{"formula": "AgCuAl", "sg": "I4mm", "xc": "EAM (force field)", "mean atomic volume [A^3/atom]": 15.7}
{"formula": "(1 0 0) tetragonal ordered Hf0.5Ti0.5N surface", "sg": "No. 129", "case": "7.8 Å slab", "xc": "rev-vdW-DF2", "electron work function [eV]": 3.81}
{"formula": "(11-20) trigonal Zn3SSeTe surface", "sg": "No. 156", "case": "6.1 Å slab", "xc": "PBEsol", "valence band maximum below the vacuum level [eV]": 5.65}
{"formula": "Al4BAs4Sb", "sg": "Cm", "xc": "PET-MAD-S 1.6 (machine-learned potential)", "arithmetic mean of the Voigt and Reuss shear moduli [GPa]": 45.10, "Hill-averaged Young's modulus [GPa]": 111.7, "Poisson's ratio (Voigt–Reuss–Hill average)": 0.238, "theoretical Vickers hardness (Hv, empirical model) [GPa]": 6.810}
{"formula": "monoclinic HfZrSe3Te", "sg": "No. 6", "xc": "PBE+D3(BJ)", "remark": "doubtful", "electronic density of states near the Fermi level (within about 0.2 eV) [states/eV per atom]": 0.146}
{"formula": "Fe6GaBi", "sg": "P-6m2", "xc": "PBEsol", "electronic density of states near the Fermi level (within about 0.4 eV) [states/eV per atom]": 0.783, "spin polarization near EF [%]": -18.22, "maximum local spin moment [Bohr magnetons]": 2.271}
{"formula": "InSb3Te6", "sg": "Pm", "case": "sheet, 1 layer", "xc": "PBE+D3(BJ)", "formation energy from the elements [eV/atom]": -0.06}
{"formula": "Sb2SeTe2", "sg": "P21/m", "xc": "PET-MAD-S 1.6 (machine-learned potential)", "formation energy from the elements [eV/atom]": -0.18}
{"formula": "rhombohedral Bi2RuFeO6", "sg": "No. 146", "xc": "PBEsol", "remark": "not the ground state", "electronic density of states near the Fermi level (within about 0.4 eV) [states/eV per atom]": 0.628, "spin polarization near EF [%]": -24.05, "maximum local spin moment [Bohr magnetons]": 3.732}
{"formula": "monoclinic ordered Ge0.5Sn2.5N4", "sg": "No. 6", "xc": "PET-OMAD-S (machine-learned potential)", "frequency of the highest optical mode at Γ in the computed cell [1/cm]": 803.7}
{"formula": "rhombohedral PbAl2SnO6", "sg": "No. 146", "xc": "SevenNet-0 (machine-learned potential)", "elastic stiffness coefficient c44 [GPa]": 49.95, "Poisson's ratio (Voigt–Reuss–Hill average)": 0.297, "longitudinal sound velocity vl (polycrystalline) [km s⁻¹]": 5.698, "vt (polycrystal) [km s⁻¹]": 3.063, "Debye temperature ΘD from the average sound velocity [K]": 454.2}
{"formula": "rhombohedral Li4TaBiV2O12", "sg": "No. 146", "xc": "PBEsol", "B0 [GPa]": 106}
{"formula": "rhombohedral ordered In0.2Ga0.8N", "sg": "No. 160", "case": "Zn replacing Ga (Zn_{Ga}) (site 2 of 4), substituted fraction x = 1/12", "xc": "PET-OMAD-S (machine-learned potential)", "ΔE_sub [eV]": 1.89}
{"formula": "rhombohedral GaAlAsSb", "sg": "No. 160", "case": "neutral As monovacancy (V_{As}), vs. pure elements, 28 atoms/cell", "xc": "PET-OMat-S (machine-learned potential)", "formation energy [eV]": 2.81}
{"formula": "MgGeO2", "sg": "Pnma", "case": "(001) surface, 15.1 Å film", "xc": "r²SCAN", "EA [eV]": 3.62}
{"formula": "(0 1 0) orthorhombic ordered Mg0.25Cd0.75O surface", "sg": "No. 38", "case": "13.0 Å slab", "xc": "optB88-vdW", "remark": "doubtful: it includes the strain energy of another functional's geometry", "surface energy per unit area [J/m²]": 1.01}
{"formula": "orthorhombic WMn", "sg": "No. 35", "xc": "MACE-MPA-0 (machine-learned potential)", "mean atomic volume [A^3/atom]": 13.9}
{"formula": "rhombohedral TiNbCN", "sg": "No. 160", "case": "Zr replacing Ti (Zr_{Ti}), substituted fraction x = 1/7", "xc": "PBE", "ΔE_sub [eV]": 0.16}
{"formula": "monoclinic ZrSnSSe3", "sg": "No. 8", "case": "free-standing 2D crystal, 2-layer", "xc": "r²SCAN", "calculated band gap Eg [eV]": 0.90}
{"formula": "K2Au3", "sg": "Immm", "case": "(100) surface, 4.8 Å film", "xc": "PBEsol", "remark": "doubtful", "electronic density of states near the Fermi level (within about 0.2 eV) [states/eV per atom]": 0.398}
{"formula": "2H-tungsten(IV) sulfide", "case": "neutral W monovacancy (V_{W}), supercell of 24 atoms, under tungsten-rich conditions", "xc": "LDA", "formation energy [eV]": 6.58}
{"formula": "(10-10) hexagonal diplatinum silicide surface", "case": "5.6 Å slab", "xc": "vdW-DF2", "remark": "doubtful: it includes the strain energy of another functional's geometry", "surface energy per unit area [J/m²]": 1.09}
{"formula": "α-trisilicon tetranitride", "sg": "No. 159", "case": "neutral N monovacancy (V_{N}) (site 1 of 4), cell size N_atoms = 28", "xc": "HSE06@PBE", "calculated width of the largest electronic gap close to EF [eV]": 1.911, "calculated E_LUMO − E_HOMO [eV]": 1.208, "total magnetic moment per cell [Bohr magnetons]": 1, "maximum local spin moment [Bohr magnetons]": 0.208, "observed": "undoped Si3N4 (P31c): optical gap 5.6 eV (powder, diffuse reflectance edge)"}
{"formula": "(1 1 0) tetragonal ordered Rb0.5K0.5Cl surface", "sg": "No. 123", "case": "16.4 Å slab", "xc": "PBE", "surface energy per unit area [J/m²]": 0.10}